First-principles data

Formula, Space group, Case, Theory, Remark, Result, observed
AgBiP2S6, P-1, -, HSE06 with spin–orbit coupling, -, intrinsic electrical conductivity divided by the relaxation time at 900 K 0.00039 ×10¹⁸ per Ω m s, -
ThCu2P2, P-3m1, calculated at 300 K, DFT-r2SCAN, -, 50% quantile of the κL-weighted phonon frequency distribution for a 100 nm grain size 73 cm-1; 90% quantile of the κL-weighted phonon frequency distribution for a 100 nm grain size 114 cm-1, -
SiO2, P6322, -, DFT-r2SCAN, has imaginary modes; without LO-TO splitting, ω_max(Γ) 1269 cm-1, "SiO2 (rutile (stishovite), P42/mnm): highest zone-centre phonon = 967 cm⁻¹ (Raman scattering)"
Mg2ZnF6, Pnnm, -, DFT-r2SCAN, -, largest phonon frequency in the Brillouin zone 582 cm-1; highest LO phonon frequency at Γ 582 cm-1; average phonon frequency ⟨ω⟩ 302 cm-1; Debye temperature from the first moment of the phonon density of states 579 K; largest phonon DOS gap 0 cm-1; ZPE 56.2 meV/atom, -
Si2Se, Cmcm, -, r2SCAN with spin–orbit coupling, "The undoped crystal's own electrons and holes change the coefficient by 10 μV/K or more up to 10¹⁹ per cm³ at 300 K, up to 10²⁰ at 600 K and up to 10²⁰ at 900 K, and the second set's often at heavier doping and lower temperature too. Those values, of which some even have their sign reversed, hang on the gap, and on giving electrons and holes the same relaxation time. r2SCAN usually makes a gap too narrow. HSE06 gives these bands a gap of 0.50 eV", intrinsic electrical conductivity divided by the relaxation time at 300 K 0.59 ×10¹⁸ per Ω m s; intrinsic electrical conductivity divided by the relaxation time at 600 K 2.7 ×10¹⁸ per Ω m s; intrinsic electrical conductivity divided by the relaxation time at 900 K 5.4 ×10¹⁸ per Ω m s, -
Sr3DyRhO6, R-3c, calculated at 600 K, DFT-r2SCAN, -, size of cubic forces relative to harmonic forces in per cent for classical thermal motion 21; percentage share of four-phonon interactions in the scattering of heat-conducting phonons 9; 100 × κC/(κP + κC) 19, -
Mg7NiSi4O16, P-1, -, r2SCAN+U, -, "Mg rms displacement from equilibrium along a, ⟨u_a²⟩^(1/2), at 298 K 0.070 Å; b-axis RMS displacement of Mg at 298 K 0.071 Å; rms displacement of Mg along c at 298 K 0.073 Å; Ni rms displacement from equilibrium along a, ⟨u_a²⟩^(1/2), at 298 K 0.061 Å; b-axis RMS displacement of Ni at 298 K 0.063 Å; rms displacement of Ni along c at 298 K 0.071 Å", -
AgBiO3, R-3, CB electrons, HSE06 with spin–orbit coupling, -, maximum power factor divided by relaxation time at 300 K 0.96 ×10¹⁰ W/(m K² s); maximum power factor divided by relaxation time at 600 K 3.2 ×10¹⁰ W/(m K² s); maximum power factor divided by relaxation time at 900 K 6.4 ×10¹⁰ W/(m K² s), -